1. trigonal Ti₃VCr₂N₂ (space group P3̄m1, #164): GGA-PBEsol mean atomic volume 11.5 Å³ per atom
2. hexagonal BaMgAu (space group P6̄2m, #189), uniaxial strain ∥ [112̄0]: -1.5%: GGA-PBEsol mean atomic volume 27.9 Å³ per atom
3. orthorhombic Bi₂Te₃ (space group Imm2, #44): CHGNet 0.3.0 (machine-learned potential) (remark: doubtful: it relaxed to a cell whose proportions differ from the given one's by over 8%) mean atomic volume 37.3 Å³ per atom [observed: Bi2Te3 (R-3m): volume = 33.87 Å³/atom (diffraction)]
4. tetragonal Be₈CoIrAl₂ (space group P4̄m2, #115), uniaxial strain ∥ [100]: +0.5%: r²SCAN mean atomic volume 9.1 Å³ per atom